Simulation summary

N12 run on Fe2Pt3Ni (C2/m) finished: total magnetic moment per atom = 1.23 Bohr magnetons per atom
HSE06 run on EuAg4Sb2 (R-3m) finished: total magnetic moment per atom = 1.00 Bohr magnetons per atom; vs experiment: saturation moment per atom 0.9857 μB (trigonal CaCu4P2-type, single crystal, in a saturating field, 2 K, VSM magnetisation)
r2SCAN+rVV10 run on Ba3NiO4 (R-3c), -1.2% uniaxial strain along [11-20] finished: total magnetic moment per atom = 0.25 Bohr magnetons per atom
LDA run on Y6Cr2InN3 (C2/m) (remark: not the ground state) finished: total magnetic moment per atom = 0.69 Bohr magnetons per atom
sX-LDA run on Pb2MnO2Cl2 (I4/mmm) finished: total magnetic moment per atom = 0.71 Bohr magnetons per atom
PBEsol run on Mn2CoZn (P4mm), -1.5% biaxial strain in the (100) plane (remark: doubtful) finished: total magnetic moment per atom = 0.35 Bohr magnetons per atom
MGGAC run on NiMoF6 (R-3) finished: total magnetic moment per atom = 0.00 Bohr magnetons per atom
OFR2 run on CoMn3Ni4 (P4/mmm), +1.6% uniaxial strain along [110] (remark: not the ground state) finished: total magnetic moment per atom = 1.12 Bohr magnetons per atom
LDA run on IrCoNi2Si2 (P4mm) finished: total magnetic moment per atom = 0.07 Bohr magnetons per atom
PBEsol run on TaCo3 (Pmmn) finished: total magnetic moment per atom = 0.39 Bohr magnetons per atom
optB88-vdW run on TaVIr2O8 (Immm), -1% biaxial strain in the (001) plane finished: total magnetic moment per atom = 0.08 Bohr magnetons per atom
HSE06+D3(BJ) run on VSnS2Se2 (Pm), at 6 GPa finished: total magnetic moment per atom = 0.21 Bohr magnetons per atom